Calculated properties

PtMo₃Te₈ (Pmm2, no. 25) | HSEsol | calculated energy band gap: 0.0 eV
AgGaO2 (R-3m), on the lattice of AgInO2 | vdW-DF-cx (remark: without LO-TO splitting) | top zone-centre optical mode: 511 cm-1; vs experiment: unstrained AgGaO2 (3-layer polytype, R-3m): highest zone-centre phonon 674 cm⁻¹ (powder, Raman)
CuMnSb (I4̄m2, no. 119), -1.5% uniaxial strain along [100] | PET-OMat-S (machine-learned potential) | energy relative to the unstrained structure: 0.980 meV/atom | uniaxial normal stress (compression negative): -1.105 GPa
GaAlP2 (P-4m2), -0.5% biaxial strain in the (001) plane | DFT-PBE | CBM effective mass: 0.49 m_e
Ba₂TaSnO₆ (P4/mmm, no. 123) | DFT-PBEsol | shear modulus (VRH average): 80.67 GPa | modulus of elasticity (Hill average): 201.7 GPa | c11: 297.5 GPa | c12: 83.99 GPa | c13: 65.89 GPa | c33: 207.0 GPa
Zn₂HfGeO₆ (R3, no. 146), at 4 GPa | rev-vdW-DF2 (remark: doubtful) | hole effective mass m_h* harmonically averaged over directions: 3.091 m_e
Ni₂InSb (Pmn2₁, no. 31) | PET-OMat-S (machine-learned potential) | lowest optical-branch frequency at the BZ center (negative for an imaginary mode): 77.81 cm-1
Ba2SnTiO6 (P4/mmm) | PW91 | calculated minimum direct band gap: 2.118 eV
Al2Ga2SiO8 (C2/m) | DFT-PBEsol | mean atomic volume: 10 A^3/atom
α-LiAlO2 (R-3m), +2% biaxial strain in the (0001) plane | SevenNet-0 (machine-learned potential) | lowest optical-branch frequency at the BZ center (negative for an imaginary mode): 207.2 cm-1
ordered Ga₀.₅Al₀.₅Sb₀.₂₅As₀.₇₅ (Cm, no. 8), +1.5% biaxial strain in the (010) plane | DFT-PBE | mean atomic volume: 26 A^3/atom
ordered Mg₀.₅Zn₀.₅O (P4̄m2, no. 115), -2.4% biaxial strain in the (110) plane, other dimensions held | DFT-r2SCAN | CBM effective mass: 0.30 m_e
body-centered cubic Ag | LAK | mean atomic volume: 20 A^3/atom; vs experiment: Ag (Fm-3m): volume 17.06 Å³/atom (diffraction)
ordered InSe₀.₁₂₅S₀.₁₂₅Te₀.₇₅ (Cmm2, no. 35) | MS2 (remark: doubtful: the gap is so narrow that the bands may be crossed or inverted) | calculated minimum direct band gap: 0.041 eV
Ba₂ZrPbO₆ (P4/mmm, no. 123) | SevenNet-l3i5+D3(BJ) (machine-learned potential) | mean atomic volume: 16 A^3/atom
ScBi₂AlO₆ (R3, no. 146) | MS2 | hole effective mass m_h* harmonically averaged over directions: 1.011 m_e